rhombohedral NaRhF6 (R-3) by SevenNet-0 (machine-learned potential) -> volume 13.7 Å³/atom
cubic ZrNi4Sn (F-43m) by MACE-MPA-0 (machine-learned potential) -> volume 13.7 Å³/atom
β-BaZrP2O8 by MACE-MPA-0 (machine-learned potential) -> volume 15.9 Å³/atom
Zr4SiC2S (P-6m2) by rSCAN -> volume 15.8 Å³/atom
monoclinic Ti2MoZr6N3 (C2/m), ε_[010] = -2%, uniaxial by r2SCAN meta-GGA -> volume 16.7 Å³/atom
trigonal TaWMo2N4 (P-3m1), at a pressure of 12 GPa by SevenNet-0 (machine-learned potential) -> volume 10.2 Å³/atom
rhombohedral Pd2NiIn4 (R-3m) by r2SCAN meta-GGA (remark: doubtful: two programs disagree under PBEsol) -> volume 20.2 Å³/atom
MgNiO2 (I41/amd), +1% biaxial strain in the (001) plane by DFT (PBEsol) (remark: not the ground state) -> volume 9.2 Å³/atom
tetragonal MgZnSe2 (I-42d) by HSE06 hybrid DFT -> volume 24.8 Å³/atom
monoclinic Sn7S2Se2Te3 (C2/m) by r2SCAN meta-GGA -> volume 28.7 Å³/atom
FeB-type HfSi (Pnma), at 5 GPa by r2SCAN-L -> volume 16.4 Å³/atom [experiment: HfSi (Pnma) at ambient pressure: volume 16.97 Å³/atom (diffraction)]
monoclinic Mg2Pd2Al (C2/m) by r2SCAN meta-GGA -> volume 17.3 Å³/atom
WCo2 (Fd-3m) by DFT (PBEsol) -> volume 11.6 Å³/atom
orthorhombic LiBaN (Pnma) by PET-OMAD-S+D3(BJ) (machine-learned potential) -> volume 17.2 Å³/atom
triclinic ZnSc2SeTe3 (P1) by DFT (PBEsol) -> volume 31.7 Å³/atom
tetragonal RhNiZn2 (I4/mmm) by MACE-MPA-0 (machine-learned potential) -> volume 13.1 Å³/atom
Na2PbSnCl6 (R3) by HSE06 hybrid DFT -> volume 29.5 Å³/atom
monoclinic Li2TeIBr5 (Cm), ε_[100] = -2%, uniaxial by PET-OMat-S+D3(BJ) (machine-learned potential) -> volume 28.2 Å³/atom
tetragonal HfTiNbN3 (I4mm) by SG4 -> volume 10.5 Å³/atom
rhombohedral InGa3PAs3 (R3m) by r2SCAN+rVV10 -> volume 23.2 Å³/atom
trigonal InYAl4 (P-3m1) by r2SCAN meta-GGA -> volume 19.8 Å³/atom
baddeleyite-type titanium(IV) oxide by r2SCANh -> volume 9.6 Å³/atom [experiment: volume 8.68 Å³/atom (diffraction)]
monoclinic HfTiSe2Te2 (P2/m), ε_[010] = -2%, uniaxial by r2SCAN+D3(BJ) -> volume 26.3 Å³/atom
tetragonal Rb2SCl4IBr (I4mm) by r2SCAN+D3(BJ)-ATM+SOC -> volume 29.8 Å³/atom